## TiSi [Cmmm, no. 65]
r2SCAN results
remark: without LO-TO splitting
highest phonon wavenumber at q = 0 (without LO–TO splitting): 366 cm-1

## C₁₆H₂₂Br₆F₂Sb₂Sn [P-1, no. 2]
r2SCAN+D3(BJ) results
remark: without LO-TO splitting
highest phonon wavenumber at q = 0 (without LO–TO splitting): 3208 cm-1

## zinc-blende ZnSe [F-43m]
MACE-MPA-0+D3(BJ) (machine-learned potential) results
remark: without LO-TO splitting
highest phonon wavenumber at q = 0 (without LO–TO splitting): 205 cm-1
measured: highest zone-centre phonon 205 cm⁻¹ (zinc blende, powder, 300 K, Raman scattering)

## Pd5Ni2Sb [I4/mmm]
PET-OMat-S (machine-learned potential) results
remark: without LO-TO splitting
highest phonon wavenumber at q = 0 (without LO–TO splitting): 222 cm-1

## InB₆As₃Sb₄ [R3m, no. 160]
MACE-MPA-0 (machine-learned potential) results
remark: without LO-TO splitting
highest phonon wavenumber at q = 0 (without LO–TO splitting): 524 cm-1

## Cs₂CeCl₆ [Fm-3m, no. 225]
PBEsol results
remark: without LO-TO splitting
highest phonon wavenumber at q = 0 (without LO–TO splitting): 285 cm-1

## GaBN₂ [P3m1, no. 156], (0001) in-plane biaxial strain of +2%, no out-of-plane cell relaxation
PBEsol results
remark: without LO-TO splitting
highest phonon wavenumber at q = 0 (without LO–TO splitting): 1029 cm-1

## C₈H₇BrO₂ [P-1, no. 2], under 6 GPa
r2SCAN+D3(BJ) results
remark: without LO-TO splitting
highest phonon wavenumber at q = 0 (without LO–TO splitting): 3262 cm-1

## MgBi2N [P63/mmc]
SevenNet-0 (machine-learned potential) results
remark: without LO-TO splitting
highest phonon wavenumber at q = 0 (without LO–TO splitting): 183 cm-1

## Y₂ScInN₄ [Pmmm, no. 47]
PET-MAD-S 1.6 (machine-learned potential) results
remark: without LO-TO splitting
highest phonon wavenumber at q = 0 (without LO–TO splitting): 598 cm-1

## B2 CoAl [Pm-3m, no. 221]
PBEsol results
remark: without LO-TO splitting
highest phonon wavenumber at q = 0 (without LO–TO splitting): 343 cm-1

## BaCuZn₂ [Cmcm, no. 63]
PET-OMat-S (machine-learned potential) results
remark: without LO-TO splitting
highest phonon wavenumber at q = 0 (without LO–TO splitting): 185 cm-1

## Ti5Ru3 [Im-3m]
HSE12s results
remark: without LO-TO splitting
highest phonon wavenumber at q = 0 (without LO–TO splitting): 340 cm-1

## Ga₇As₃Bi₄ [R3m, no. 160]
PET-OMAD-S (machine-learned potential) results
remark: without LO-TO splitting
highest phonon wavenumber at q = 0 (without LO–TO splitting): 245 cm-1

## Zn₂SeTe [P3m1, no. 156]
Stillinger-Weber (force field) results
remark: without LO-TO splitting
highest phonon wavenumber at q = 0 (without LO–TO splitting): 319 cm-1

## Zr2MoAg [P4/mmm]
N12 results
remark: without LO-TO splitting
highest phonon wavenumber at q = 0 (without LO–TO splitting): 220 cm-1

## IrGe [F-43m, no. 216]
HSE06 results
remark: without LO-TO splitting
highest phonon wavenumber at q = 0 (without LO–TO splitting): 273 cm-1

## BeZn₃S₄ [P-43m, no. 215]
PET-MAD-S 1.6 (machine-learned potential) results
remark: without LO-TO splitting
highest phonon wavenumber at q = 0 (without LO–TO splitting): 510 cm-1

## Mg₂PbZnTe₄ [Pm, no. 6]
SevenNet-l3i5 (machine-learned potential) results
remark: without LO-TO splitting
highest phonon wavenumber at q = 0 (without LO–TO splitting): 223 cm-1

## CrNi5Cu2 [I4/mmm]
MACE-MPA-0 (machine-learned potential) results
remark: without LO-TO splitting
highest phonon wavenumber at q = 0 (without LO–TO splitting): 266 cm-1

## Pb3Sn2HgSe6 [C2/m]
PBEsol results
remark: without LO-TO splitting
highest phonon wavenumber at q = 0 (without LO–TO splitting): 145 cm-1

## PtAgIr₆ [P4/mmm, no. 123]
PBEsol results
remark: without LO-TO splitting
highest phonon wavenumber at q = 0 (without LO–TO splitting): 210 cm-1

## Pd₅SnAs₂ [Immm, no. 71]
MACE-MPA-0 (machine-learned potential) results
remark: without LO-TO splitting
highest phonon wavenumber at q = 0 (without LO–TO splitting): 210 cm-1

## Zr₆FeCd₅ [Immm, no. 71]
PBEsol results
remark: without LO-TO splitting
highest phonon wavenumber at q = 0 (without LO–TO splitting): 214 cm-1

## NiPdSi₂ [P4mm, no. 99]
LDA results
remark: without LO-TO splitting
highest phonon wavenumber at q = 0 (without LO–TO splitting): 400 cm-1

## AuCuIn2Bi4 [P3m1]
PET-MAD-S 1.6 (machine-learned potential) results
remark: without LO-TO splitting
highest phonon wavenumber at q = 0 (without LO–TO splitting): 139 cm-1

## MoIrRu₃Ni₃ [P-4m2, no. 115]
MACE-MPA-0 (machine-learned potential) results
remark: without LO-TO splitting
highest phonon wavenumber at q = 0 (without LO–TO splitting): 198 cm-1

## BeZn4S5 [R3m]
PET-OMat-S (machine-learned potential) results
remark: without LO-TO splitting
highest phonon wavenumber at q = 0 (without LO–TO splitting): 583 cm-1

## FeNi6Sb [P4/mmm]
PET-OMat-S (machine-learned potential) results
remark: without LO-TO splitting
highest phonon wavenumber at q = 0 (without LO–TO splitting): 273 cm-1

## SmCoGe [P4/nmm, no. 129]
PET-OMat-S (machine-learned potential) results
remark: without LO-TO splitting
highest phonon wavenumber at q = 0 (without LO–TO splitting): 234 cm-1

## KLiMnCl6 [P312]
PBEsol results
remark: without LO-TO splitting
highest phonon wavenumber at q = 0 (without LO–TO splitting): 366 cm-1

## Ti₂SiAsTe₂ [P-4m2, no. 115]
rVV10 results
remark: without LO-TO splitting
highest phonon wavenumber at q = 0 (without LO–TO splitting): 330 cm-1